First-principles data

| Formula | Space group | Case | Theory | Result | expt. |
|---|---|---|---|---|---|
| RhNb3 | #223 | under uniaxial strain of +0.5% in the [110] direction | GGA-PBEsol | atomic volume 16.7 Å^3/atom | unstrained RhNb3 (Pm-3n): volume = 16.73 Å³/atom (diffraction) |
| NbS (niobium monosulfide) | #187 | +1% biaxial strain parallel to (10-10) | r²SCAN | DOS near E_F (about ±0.2 eV) 0.618 states/eV per atom; mean Fermi velocity ⟨v_F⟩ 5.681 10⁵ m/s; strain energy 3.451 meV per atom; avg. in-plane stress (+ = tension) 3.551 GPa | - |